Computed values

[DFT-PBEsol] monoclinic zirconium dioxide [P2₁/c]: length of lattice vector a = 5.131 angstrom, b = 5.215 angstrom, lattice parameter c = 5.297 angstrom, ρ_calc = 5.856 g/cm3, avg. NN distance r_NN = 2.084 angstrom, lattice angle β of the conventional cell = 99.59 °; vs measured: a = 5.145, b = 5.208 Å (monoclinic (baddeleyite), on the paper's own axes), density 5.65 g/cm³ (monoclinic)
[DFT-PBEsol] Ta₂W [Fmmm]: length of lattice vector a = 3.223 angstrom, b = 4.614 angstrom, lattice parameter c = 13.64 angstrom, ρ_calc = 17.87 g/cm3, avg. NN distance r_NN = 2.753 angstrom, shortest nearest-neighbor distance = 2.753 angstrom
[DFT-PBE] TaNb₂VC₃ [R3m]: length of lattice vector a = 3.107 angstrom, lattice parameter c = 29.89 angstrom
[DFT (LDA)] ordered Sn₁.₅Ge₁.₅N₄ [Pm], Ga substituting for Sn (GaSn) (site 2 of 3), 1-in-6 replacement: length of lattice vector a = 8.318 angstrom, b = 3.200 angstrom, lattice parameter c = 8.427 angstrom, avg. dopant–NN distance (4 neighbors) = 1.887 angstrom, atomic volume change ΔΩ/Ω_0 = -1.420 %
[DFT-PBEsol] Fe₄Co [C2/m] (remark: doubtful): length of lattice vector a = 7.975 angstrom, b = 2.404 angstrom, lattice parameter c = 5.892 angstrom, ρ_calc = 9.528 g/cm3, avg. NN distance r_NN = 2.391 angstrom, lattice angle β of the conventional cell = 119.4 °
[DFT-PBEsol] shandite-type Ni3Pb2Se2 [R-3m], Ga substituting for Pb (8-fold site), 25% Ga: length of lattice vector a = 5.398 angstrom, lattice parameter c = 14.51 angstrom, avg. dopant–NN distance (8 neighbors) = 2.809 angstrom, atomic volume change ΔΩ/Ω_0 = -4.324 %
[rev-vdW-DF2] PtNiTe₂ [R3m], Fe substituting for Ni (FeNi), 14.3% Fe doping, +1% biaxial strain in the (0001) plane: length of lattice vector a = 3.917 angstrom, lattice parameter c = 19.51 angstrom, avg. dopant–NN distance (6 neighbors) = 2.576 angstrom, atomic volume change ΔΩ/Ω_0 = 0.169 %
[DFT (LDA)] ordered Sc₀.₅Al₀.₅N [R3̄m], Hf substituting for Sc (HfSc), +2% biaxial strain in the (0001) plane (cubic {111}), 1 in 8 substituted: length of lattice vector a = 3.062 angstrom, lattice parameter c = 29.18 angstrom, avg. dopant–NN distance (6 neighbors) = 2.181 angstrom, atomic volume change ΔΩ/Ω_0 = 0.325 %
[DFT-PBE] MgCu₂ZrC₂ [P4/mmm]: length of lattice vector a = 4.634 angstrom, lattice parameter c = 3.764 angstrom
[DFT-PBEsol] cubic perovskite potassium manganese fluoride, Cs substituting for K (CsK), 1-in-8 replacement: length of lattice vector a = 4.196 angstrom, avg. dopant–NN distance (12 neighbors) = 3.043 angstrom, atomic volume change ΔΩ/Ω_0 = 0.985 %
[rVV10] CrNbS₄ [P6̄m2] (remark: doubtful): length of lattice vector a = 3.240 angstrom, lattice parameter c = 12.16 angstrom
[DFT-PBEsol] SnSi2 [I4/mmm]: length of lattice vector a = 3.313 angstrom, lattice parameter c = 10.22 angstrom, ρ_calc = 5.174 g/cm3, avg. NN distance r_NN = 2.687 angstrom, shortest nearest-neighbor distance = 2.520 angstrom
[DFT-PBE] MgAl₂ [Cmcm], Cd substituting for Al (CdAl) (next to 6 Al and 6 Mg), 1-in-24 replacement: length of lattice vector a = 4.143 angstrom, b = 12.65 angstrom, lattice parameter c = 4.248 angstrom, avg. dopant–NN distance (12 neighbors) = 3.020 angstrom, atomic volume change ΔΩ/Ω_0 = 1.025 %
[PBE+D3(BJ)] NbSSe [P6₃mc]: length of lattice vector a = 3.361 angstrom, lattice parameter c = 12.30 angstrom, ρ_calc = 5.631 g/cm3, avg. NN distance r_NN = 2.507 angstrom, mean layer spacing = 6.148 angstrom
[DFT-r2SCAN] sodium hydrogen sulfide [P2₁/m]: length of lattice vector a = 3.898 angstrom, b = 4.435 angstrom, lattice parameter c = 5.932 angstrom, ρ_calc = 1.842 g/cm3, avg. NN distance r_NN = 1.766 angstrom, lattice angle β of the conventional cell = 99.72 °; vs measured: a = 3.916, b = 4.454, c = 5.938 Å (4 K, neutron powder diffraction, on the paper's own axes); NaHS (rhombohedral, R-3m): density 1.79 g/cm³
[DFT-PBE] Cu₂CdGeTe₄ [C2], As substituting for Te (AsTe) (site 1 of 2), +0.75% biaxial strain in the (110) plane, 1/20 doping: length of lattice vector a = 8.628 angstrom, b = 12.50 angstrom, lattice parameter c = 6.164 angstrom, avg. dopant–NN distance (4 neighbors) = 2.485 angstrom, atomic volume change ΔΩ/Ω_0 = -0.837 %